C5H4N6O4 (Pca21): calculated and measured properties

### Volume
| source | value | notes |
|---|---|---|
| r²SCAN+rVV10 | 10.58 Å³/atom | calculated |
| lab | 11.19 Å³/atom | 173 K, diffraction |